DFT results

According to r²SCAN, the monoclinic Al5Cu3Ni2(010) surface (Cm, no. 8) (4.0 Å film) has a WF of 4.62 eV. At the LAK level, Ta2NbC3 (Fmmm) shows a D(E) averaged from about 0.4 eV below to about 0.4 eV above E_F of 0.282 states/eV per atom. At the PBEsol level, chlorine at the sulfur position in a sheet of SiS2 (1 in 24) shows a WF of 3.91 eV. According to PBEsol, the rhombohedral InBP2(11-20) surface (R3m, no. 160) (5.4 Å film) has a computed band gap of 0.19 eV. According to LDA, the hexagonal Mo3KS3(0001) surface (P63/m, no. 176) (6.6 Å film) has a WF of 4.29 eV. When Rh3Hf (Pm-3m) is measured, a = 3.911 Å (Cu3Au type). At the PBE level, cubic Rh3Hf (Pm-3m, no. 221) shows an a of 3.940 Å. At the PBE level, a neutral sulfur monovacancy (site 4 of 4) in trigonal Cd3S2Se (P3m1, no. 156) (36-atom cell) shows an average nearest-neighbor outward relaxation at the defect site of -0.147 Å and a displacement d_max of the most displaced host atom of 0.768 Å. According to PBE, the rhombohedral ordered InP0.5Sb0.5(11-20) surface (R-3m, no. 166) (6.0 Å film) has an average nearest-neighbor distance ⟨d_NN⟩ of 2.750 Å, a film thickness measured between the outermost atomic centers of 4.137 Å and a minimum distance between any two atoms of 2.624 Å. In experiments on Ti (P63/mmc), the mean surface energy is 1.7 J/m². According to MEAM (force field), the alpha-Ti(0001) surface (11.5 Å film) has a surface energy of 2.14 J/m². According to PET-OMAD-S+D3(BJ) (machine-learned potential), monoclinic BiSbSeTe2 (P2/m, no. 10) has a formation energy of -0.24 eV atom⁻¹. Experiment gives TaS2 (P63/mmc) a work function of 5.6 eV. At the WC level, a two-dimensional crystal of rhombohedral TaS2 (R-3m, no. 166) (2 layers) shows a WF of 5.14 eV. At the optB88-vdW level, rhombohedral AlAg (R-3m, no. 166) shows a D(E) averaged from about 0.2 eV below to about 0.2 eV above E_F of 0.358 states/eV per atom. Measurements on bulk Si (phase not stated) find a band gap of 1.12 eV (298 K, indirect, bulk). According to r²SCAN, the R8 Si(10-10) surface (3.4 Å film, hydrogen-capped) has a computed band gap of 2.97 eV. At the PBEsol level, tetragonal HgMg2SeTe2 (I-4m2, no. 119) shows an a of 4.494 Å and a c lattice constant of 18.52 Å. At the PBEsol level, the rhombohedral AlGa2In2P5(11-20) surface (R3m, no. 160) (7.9 Å film) shows an average nearest-neighbor distance ⟨d_NN⟩ of 2.373 Å, a film thickness measured between the outermost atomic centers of 6.782 Å and a minimum distance between any two atoms of 2.312 Å. Measurements on bulk NbN (Fm-3m) find a band gap of 0 eV (a metal, no gap). At the rev-vdW-DF2 level, the anti-NiAs-type NbN(10-10) surface (5.2 Å film) shows a computed band gap of 0.00 eV. According to PBE, nitrogen at the oxygen position (next to 1 Mg and 3 Zn) in orthorhombic ordered Mg0.25Zn0.75O (Pmm2, no. 25) (1 in 16) has an a of 3.293 Å, a b of 6.552 Å, a c lattice constant of 4.582 Å, a mean dopant–neighbour distance over the 4 closest atoms of 1.995 Å and a relative change in mean atomic volume of 0.267 %. At the PBE level, tin at the phosphorus position in cubic ordered InAs0.25P0.75 (P-43m, no. 215) (1 in 12) shows a substitutional energy of 1.53 eV. According to AM05, the orthorhombic Hf3C2N(010) surface (Immm, no. 71) (9.1 Å film) has a WF of 3.04 eV. At the PBEsol level, a neutral zinc antisite on the magnesium site in rhombohedral ZnMgSi2O6 (R3, no. 146) (40-atom cell, from the pure elements) shows a defect formation enthalpy ΔH_f of 3.01 eV. At the BLYP level, Re2Mo2S5Se3 (Pm) shows a D(E) averaged from about 0.4 eV below to about 0.4 eV above E_F of 0.426 states/eV per atom. When undoped La2O3 (P-3m1) is measured, the band gap is 5.5 eV (optical edge). According to PBE0, a neutral lanthanum self-interstitial in hexagonal La2O3 (P-3m1, no. 164) (30-atom cell) has a computed largest gap near E_F of 4.205 eV and a computed gap between the highest occupied and lowest unoccupied levels of 0.000 eV. According to PET-MAD-S 1.6 (machine-learned potential), a neutral ruthenium monovacancy in rhombohedral Al4CuRu (R-3m, no. 166) (24-atom cell, from the pure elements) has a defect formation enthalpy ΔH_f of 1.76 eV. At the PBE level, carbon at the nitrogen position (next to 2 Al and 4 Sc) in tetragonal ordered Al0.2Sc0.8N (I4/m, no. 87) (1 in 15) (remark: doubtful: it includes the strain energy of another functional's geometry) shows a substitutional energy of 3.74 eV. According to vdW-DF2, monoclinic HgCd2Be2Te5 (Cm, no. 8) has a computed largest gap near E_F of 0.769 eV and a computed gap between the highest occupied and lowest unoccupied levels of 0.769 eV. At the LAK level, Se substituting for Te (next to 3 Sb) in GeSb2Te4 (R3m) (1 in 16) (remark: doubtful: it includes the strain energy of another functional's geometry) shows a substitutional energy of -0.12 eV. According to PBE+D3(BJ), a two-dimensional crystal of monoclinic Nb2SeS3Br4 (Cm, no. 8) (2 layers) has a CBM depth below vacuum of 4.22 eV. According to PET-OMat-S (machine-learned potential), HfZr2N3 (P-3m1) has a cell volume per atom of 12.0 Å^3/atom. At the optB88-vdW level, a neutral Mo vacancy (site 1 of 2) in WMo2VS8 (Cm) (24-atom cell, from the pure elements) (remark: doubtful: it includes the strain energy of another functional's geometry) shows a defect formation enthalpy ΔH_f of 5.17 eV. According to PBE, rhombohedral AlCuAg (R3m, no. 160) has a D(E) averaged from about 0.2 eV below to about 0.2 eV above E_F of 0.309 states/eV per atom. At the PBEsol level, the rhombohedral ordered PbSe0.2Te0.8(11-20) surface (R-3m, no. 166) (9.0 Å film) shows a surface energy of 0.33 J/m². When NiTe2 (P-3m1) is measured, the work function is 4.5 eV (single crystal, (0001) face, 300 K, low-energy cutoff in two-photon photoemission). According to PBE, the 1T-NiTe2(11-20) surface (5.8 Å film) has a WF of 4.72 eV.